First-principles data

According to evGW0, rhombohedral KYS2 [#166] has a calculated VBM–CBM gap of 4.35 eV. In experiments on KYS2 (R-3m), the band gap is 4.01 eV (doped, band edge in photoluminescence excitation).

At the r2SCAN+rVV10 level, La3Rh3Ge2Si [Pmmn] (no spin) shows a calculated VBM–CBM gap of 0.00 eV.

At the GGA-PBE level, tetragonal Th2AuSb3 [#115] shows a calculated VBM–CBM gap of 0.00 eV.

According to r²SCAN, trigonal SrAlGeH [#156] has a calculated VBM–CBM gap of 1.02 eV.

At the HSE level, monoclinic CaZn3C2O8 [#11] shows a calculated VBM–CBM gap of 4.90 eV.

According to HSE, orthorhombic CsYMgSe3 [#63] has a calculated VBM–CBM gap of 3.37 eV.

According to r2SCANh, tetragonal SrSnAs2 [#140] has a calculated VBM–CBM gap of 0.60 eV.

According to DD-r2SCANH with spin-orbit coupling, hexagonal YHgP3O9 [#188] has a calculated VBM–CBM gap of 6.77 eV.

At the r²SCAN level, monoclinic TlGeBO5 [#15] shows a calculated VBM–CBM gap of 2.02 eV.

At the HSE level, Th2COF2 [P-4m2] shows a calculated VBM–CBM gap of 2.42 eV.

According to r²SCAN, cubic FeSi53 [#216] has a calculated VBM–CBM gap of 0.00 eV.

At the HSE level, hexagonal LaAuSb [#194] shows a calculated VBM–CBM gap of 0.00 eV.